DFT results

FeB-type TiSi (space group Pnma), +2% biaxial strain in the (100) plane by GGA-PBEsol => unit-cell edge length a 6.348 Å, lattice constant b 3.694 Å, unit-cell edge length c 5.064 Å, ρ_calc 4.249 g cm⁻³, average nearest-neighbor distance ⟨dNN⟩ 2.498 Å, min. Si–1NN distance 2.423 Å; vs experiment: TiSi (Pnma): a = 6.55, b = 3.64, c = 4.99 Å (published cell of synthetic TiSi, on the paper's own axes); unstrained TiSi (Pnma): density = 4.21 g/cm³ (X-ray)
Hf4CN3 (space group C2/m, no. 12), C2/m ordering, 42% unlike pairs by PET-OMAD-S (machine-learned potential) => formation energy -1.76 eV per atom
B2 RuHf (space group Pm-3m) by r²SCAN => transverse wave speed cT in a polycrystalline solid 2.812 km/s, θD from elastic constants 364.5 K
KBi4O6I (space group P6/mmm, no. 191) by GGA-PBEsol => cell volume per atom 25.3 Å³/atom